According to hybrid DFT (HSE06), manganese(II) niobate (MnNb2O6) [Pbcn] (geometry: r2SCAN+U) (remark: on the structure from r²SCAN+U, of the electrons alone, at long wavelengths) has a refr. index of 2.20 and a birefringence magnitude of 0.109.

At the vdW-DF-cx level, K2AgVS4 [Fddd] shows a mean atomic volume of 25.3 Å³/atom. In experiments on it, the volume is 26.18 Å³/atom (diffraction).

According to BEEF-vdW, ThCr2Si2-type BaPd2As2 [I4/mmm] has an E_form of -0.73 eV/atom.

At the RPBE level, Y2Mo4O15 [P2_1/c] shows a cell length a of 7.350 Å, a b lattice parameter of 9.761 Å, a c of 10.820 Å and a β of 103.87 °. In experiments on it, a = 6.811, b = 9.583, c = 10.512 Å (monoclinic, single crystal, 293 K, single-crystal X-ray diffraction, on the paper's own axes).

At the LAK level, wolframite-type magnesium tungsten oxide [P2/c] (remark: without LO-TO splitting) shows a highest Γ-point phonon frequency of 926 1/cm. In the lab, it shows a highest zone-centre phonon of 916.8 cm⁻¹ (wolframite, 298 K, highest Raman-active mode, Ag; infrared modes not listed, Raman spectroscopy).

At the DFT (PBEsol) level, TiAu2 [I4/mmm] shows an E_form of -0.48 eV/atom.

According to hybrid DFT (HSE06), Mg48Si34O85(OH)62 [Pm] has a cell length a of 7.353 Å, a b lattice parameter of 9.246 Å, a c of 43.467 Å and a β of 91.29 °.

According to r2SCAN+U, with PBEsol+U's ε∞, gadolinium copper oxide (Gd2CuO4) [I4/mmm] has a static relative permittivity of 20.5. Experimentally, it has a static permittivity of 13.5 (single crystal, in the basal plane, 300 K, infrared reflectance).

At the r2SCAN0 level, Y5Pb3 [P6_3/mcm] shows a cell length a of 8.998 Å and a c of 6.660 Å.

At the DFT (r2SCAN) level, ytterbium (Yb) [Fm-3m] shows a mean atomic volume of 35.1 Å³/atom. In experiments on Yb (P63/mmc), the volume is 41.63 Å³/atom (diffraction).

According to RPBE, indium(III) antimonide (InSb) has a bulk modulus B_0 of 32 GPa. In the lab, it shows a bulk modulus of 46.6 GPa (300 K, from measured elastic constants).

At the r2SCANh level, CuAu-type NbIr shows a bulk modulus B_0 of 286 GPa. Experiment gives it a bulk modulus of 301 GPa (CuAu type).

According to OFR2, δ-molybdenum mononitride [P6_3mc] has an E_form of -0.59 eV/atom. Experiment gives MoN (phase not stated) a formation enthalpy of -70 kJ/mol.

At the DFT (PBEsol) level, Ti5Ge3 [P6_3/mcm] shows a cell length a of 7.499 Å and a c of 5.146 Å. As measured, Ti5Ge3 (P63/mcm) has a = 7.537, c = 5.223 Å (Mn5Si3 type, X-ray diffraction).

According to MS2, Rb2AgVS4 [Fddd] has a mean atomic volume of 28.4 Å³/atom. In experiments on it, the volume is 28.16 Å³/atom (diffraction).

At the DFT (PBE) level, chalcopyrite copper gallium disulfide shows a cell length a of 5.370 Å and a c of 10.638 Å. In the lab, it shows a = 5.35 Å (chalcopyrite, 300 K).